We ran GGA-PBE on Co$_2$Ta (space group Fd$\bar{3}$m) (keeping the TaV$_2$ lattice) and found that its mean distance to the nearest neighbour is 2.665 Å and its mean distance from the Co site to its 6 nearest neighbours is 2.520 Å.
When rutile GeO2 (space group P42/mnm) (+1.12% shear strain between [110] and [001]) is calculated with rigid-ion Morse (force field), the energy relative to the unstrained cell is 0.622 meV/atom and the shear stress is 1.892 GPa.
When K2RbSbCl6 (space group Fm-3m) is calculated with PET-MAD-S 1.6 (machine-learned potential), the formation energy is -1.67 eV per atom.
We ran PET-MAD-S 1.6 (machine-learned potential) on F$_6$GeInNa (space group F$\bar{4}$3m) and found that its lowest optical phonon at the zone centre (negative if imaginary) is 69.89 cm⁻¹.
We ran LDA+U on ErS$_2$ (space group P4/nmm) and found that its calculated band gap is 0.00 eV.
We ran GGA-PBE on Al2TaNbO8 (space group Cm) (-1% biaxial strain in the (001) plane) and found that its longest distance from Al to its first shell of neighbours is 1.946 Å and its strain normal to the (001) plane is 1.284 %.
When SZn (P63mc) is measured, the volume is 19.81 Å³/atom (diffraction). We ran PW91 on hexagonal SZn and found that its volume is 20.0 Å³ per atom.
We ran GGA-PBEsol on ordered In$_{0.25}$Al$_{0.75}$Sb$_{0.5}$As$_{0.5}$ (space group Amm2) and found that its formation energy is -0.20 eV per atom.
When a 2D sheet of ordered GaTe$_{0.5}$Se$_{0.5}$ (uniaxial strain of +2% parallel to the shortest primitive vector) is calculated with GGA-PBE, the calculated smallest direct gap is 1.120 eV.
Measurements on unstrained KF (Fm-3m) find an electronic permittivity of 1.83 and a refractive index of 1.352 (single crystal, at 589 nm, 298 K). We ran GGA-PBEsol on KF (space group Fm-3m) (+1% uniaxial strain along [111]) and found that its lowest optical phonon at the zone centre (negative if imaginary) is 181.1 cm⁻¹, its mean electronic relative permittivity is 2.017, its long-wavelength refractive index (mean over directions) is 1.420 and its birefringence (extraordinary less ordinary index) is 0.000.
When kesterite Ag$_2$Se$_4$SiZn is calculated with GGA-PBEsol, the calculated band gap is 0.66 eV.
We ran GFN1-xTB (tight binding) on MoNbS$_6$W (space group Cm) ((010) in-plane biaxial strain of -3%) and found that its volume is 15.9 Å³ per atom.